Na3BS3 (C2/c): theory against experiment

Volume: calculated: PET-OMat-S (machine-learned potential) 21.22 Å³/atom; DFT-PBEsol 20.29 Å³/atom; r²SCAN+D3(BJ) 19.74 Å³/atom; DFT-PBE 21.39 Å³/atom; DFT (LDA) 19.24 Å³/atom; DFT (r2SCAN) 20.48 Å³/atom; SevenNet-0 (machine-learned potential) 21.17 Å³/atom; the RPA on the volume (on PBEsol's orbitals) 20.4 Å³/atom; r²SCAN+rVV10 19.98 Å³/atom | lab: 20.90 Å³/atom (diffraction)